Calculated properties

compound & space group & measured & method & volume [Å³/atom] \\
\hline
cubic GaV4S8 & - & volume 17.34 Å³/atom (diffraction) & PBE+U & 19 \\
Sr2SnS3F2 & #62 & volume 20.79 Å³/atom (diffraction) & AM05 & 21 \\